DFT results

Co2 Hf1 Si2 (I4/mmm, tetragonal) was studied in LDA (VWN), where its near-Fermi-level density of states (DOS, window half-width ≈ 0.2 eV) equals 0.508 states/eV per atom. Within LDA, Cd1 In4 Se8 Zn1 (C2, monoclinic) (+1% axial strain along [001] at fixed cross-section) is found to have a hole effective mass (harmonic mean over directions) of 0.257 m_0. Within PET-MAD-S 1.6 (machine-learned potential), Al6 Nb1 Ta1 (P-6m2, hexagonal) (remark: without LO-TO splitting) is found to have a highest-frequency Γ mode without LO–TO splitting of 374 cm⁻¹. Ba1 O6 Pb1 Zr2 (Pmm2, orthorhombic) (+2% (001) biaxial strain) was studied in GGA-PBE (remark: doubtful), where its electron band mass equals 0.75 m_0. Within r²SCAN, HfTeSe (P3m1) (on the lattice of PdTeSe) is found to have a computed electronic band gap of 0.0 eV. Within GGA-PBEsol, N2 Nb1 Ta1 (Pmm2, orthorhombic) (+3% equibiaxial strain in (001), other strain components zero) is found to have an energy relative to the unstrained structure of 48.87 meV per atom and a mean in-plane stress σ∥ (positive = tensile) of 23.18 GPa. Within GGA-PBEsol, Bi1 Pb11 (Pmm2, orthorhombic) (remark: doubtful) is found to have a near-Fermi-level density of states (DOS, window half-width ≈ 0.4 eV) of 0.464 states/eV per atom. SrCuSnO4 (I4mm) was studied in MACE-MPA-0 (machine-learned potential), where its lowest optical-branch frequency at the BZ center (negative for an imaginary mode) equals -121.0 cm⁻¹. TaVSe5 (Pm) was studied in GGA-PBEsol, where its minimum distance from Se to its nearest neighbors equals 2.344 Å and its distance from selenium to the furthest atom in its first coordination sphere equals 2.513 Å. Within rev-vdW-DF2, Mo1 Se4 Te4 W3 (Pmm2, orthorhombic) (remark: doubtful: it includes the strain energy of another functional's geometry) is found to have a ΔHf of -0.3 eV/atom. Within r²SCAN, Ag1 Bi1 I4 (Imma, orthorhombic) ([100], [001] shear strain component = +3%) is found to have an average nearest-neighbor distance of 3.057 Å, a minimum distance from I to its nearest neighbors of 3.006 Å and a distance from iodine to the furthest atom in its first coordination sphere of 3.295 Å. Within BLYP, Fe1 Mn1 Ni6 (P4/mmm, tetragonal) (remark: doubtful: it includes the strain energy of another functional's geometry) is found to have a ΔHf of -0.1 eV/atom. B2 WMo (Pm-3m, cubic) (+1.5% equibiaxial strain in (001), other strain components zero) was studied in GGA-PBE, where its lowest optical-branch frequency at the BZ center (negative for an imaginary mode) equals 168.5 cm⁻¹. Sb1 Se5 Ta1 (Cmcm, orthorhombic) was studied in r²SCAN, where its near-Fermi-level density of states (DOS, window half-width ≈ 0.4 eV) equals 0.374 states/eV per atom. S4 Ti1 Zr1 (P-4m2, tetragonal) was studied in GGA-PBE, where its computed lowest direct bandgap equals 0.350 eV. Within GGA-PBE, V1 W1 Zr1 (Imma, orthorhombic) (-0.5% (001) biaxial strain) is found to have a mean atomic volume of 18 Å^3/atom. Within PBE0@PBE, Al1 Ga2 N3 (P63mc, hexagonal) is found to have a computed electronic band gap of 4.5 eV. When Al1 Ga2 N3 (alloy, P63mc) is measured, the band gap is 4.09 eV (film, photoluminescence peak). N1 V1 (P63/mmc, hexagonal) (+1% (0001) biaxial strain) was studied in GFN1-xTB (tight binding), where its mean atomic volume equals 8 Å^3/atom. Measurements on unstrained N1 V1 (Fm-3m) find a volume of 8.77 Å³/atom (diffraction). Within GGA-PBE, Hf1 Mo1 O5 (Pm, monoclinic) is found to have a hole effective mass (harmonic mean over directions) of 2.073 m_0. Within WC, Cu3 Ti2 V1 (P3m1, trigonal) (at 4 gigapascals) is found to have a near-Fermi-level density of states (DOS, window half-width ≈ 0.2 eV) of 0.842 states/eV per atom. LaYAl2O6 (I-42m) (+1.6% biaxial strain in the (001) plane) was studied in GGA-PBE (remark: doubtful), where its hole effective mass (harmonic mean over directions) equals 2.369 m_0. Within PBE+U, Dy2Eu3Rh3 (P63/mcm) is found to have a ΔHf of -0.4 eV/atom. Within GGA-PBE, B4 Ge1 Zn1 (Pmmm, orthorhombic) (at the lattice parameters of ZnB4Pb) is found to have a near-Fermi-level density of states (DOS, window half-width ≈ 0.2 eV) of 0.277 states/eV per atom. Within GGA-PBEsol, Al2 B2 Se7 Sr1 (R32, rhombohedral) is found to have an electron band mass of 0.75 m_0. As2 Ta1 (C2/m, monoclinic) was studied in PET-OMat-S (machine-learned potential), where its mean atomic volume equals 18 Å^3/atom. Ge7 Si1 (Pmm2, orthorhombic) (-0.5% (001) biaxial strain) was studied in GGA-PBE, where its distance from silicon to the furthest atom in its first coordination sphere equals 2.450 Å and its strain component in the direction normal to (001) equals 0.187 %. Within HSE, brookite (TiO2) is found to have a computed electronic band gap of 3.8 eV. When it is measured, the band gap is 3.0 eV (brookite). Fe1 Ni1 (Fmmm, orthorhombic) was studied in GGA-PBEsol, where its lattice parameter a equals 4.917 Å, its cell parameter along the b axis equals 7.036 Å, its c lattice constant equals 9.992 Å, its calculated density equals 8.803 g/cm^3, its average nearest-neighbor distance equals 2.448 Å and its minimum distance from Fe to its nearest neighbors equals 2.443 Å. Experimentally, Fe1 Ni1 (tetrataenite, P4/mmm) has a density of 8.275 g/cm³ (calculated from cell). Within GGA-PBE, Al1 Ga1 In2 N4 (P3m1, trigonal) (at 6 gigapascals) is found to have a computed lowest direct bandgap of 0.653 eV. SiGe (I-4m2) was studied in PW91, where its near-Fermi-level density of states (DOS, window half-width ≈ 0.2 eV) equals 0.381 states/eV per atom and its average Fermi velocity equals 13.16 10⁵ m/s. Within r²SCAN, Ge2 Pd3 Si2 Zr1 (Pm, monoclinic) is found to have a calculated density of 7.668 g/cm^3, an average nearest-neighbor distance of 2.531 Å, a lattice parameter a of 5.966 Å, a cell parameter along the b axis of 3.316 Å, a c lattice constant of 6.700 Å and a β (conventional cell) of 91.65 °. Within GGA-PBEsol, K3 Nb1 O9 Ta2 (P4/mmm, tetragonal) is found to have a lattice parameter a of 3.987 Å, a c lattice constant of 11.96 Å, a calculated density of 6.253 g/cm^3, an average nearest-neighbor distance of 2.156 Å, a minimum distance from O to its nearest neighbors of 1.987 Å and a distance from oxygen to the furthest atom in its first coordination sphere of 1.997 Å.